Computed values

Within DFT (r2SCAN), Ag3PS4 (space group I-42m) is found to have a volume per atom of 21.7 Å³ per atom. When Ag3PS4 (Pmn21) is measured, the volume is 21.32 Å³/atom (diffraction).
C3Cr2Nb2 (space group P4/mmm) was studied in DFT (PBEsol), where its formation energy equals -0.14 eV per atom.
Sc4H7 (space group P-43m) was studied in DFT (r2SCAN), where its magnetic moment equals 0.00 μ_B/atom.
Within DFT (r2SCAN), HfAl4C4 (space group P-3m1) is found to have a shear strain at peak stress of 20 % and a theoretical shear strength of the (001) planes in the a direction of 20.08 GPa.
Within r²SCAN+rVV10, LiYS2 (space group R-3m) is found to have a volume per atom of 20.1 Å³ per atom.
Within r²SCAN+U, ZnCrO(PO4) (space group C2/c) is found to have a magnetic moment of 0.00 μ_B/atom.
Within a fit to the RPA's screening (on r²SCAN's bands), AsInSe (space group Pbam) is found to have a range-separation parameter of 1.16 Å⁻¹.
Within DFT (r2SCAN), B6Co21In2 (space group Fm-3m) is found to have a magnetic moment of 0.99 μ_B/atom.
ThCr2Si2-type Co2Si2Sr was studied in DFT (r2SCAN), where its energy released in the reaction with solid sulfur equals 4.57 eV per S atom and its first-step sulfur uptake by weight of starting material equals 12.3 %.
Within DFT (r2SCAN), the (221) surface of Nb3Ir (space group Pm-3n) is found to have an E_vac − E_F of 3.83 eV.
The (100) surface of ScNiSi3 (space group Cmmm) (no spin) was studied in DFT (r2SCAN), where its surface energy σ equals 1.63 J m-2.
Within r²SCAN+U, Mn2In2O7 (space group Fd-3m) is found to have a magnetic moment of 0.55 μ_B/atom.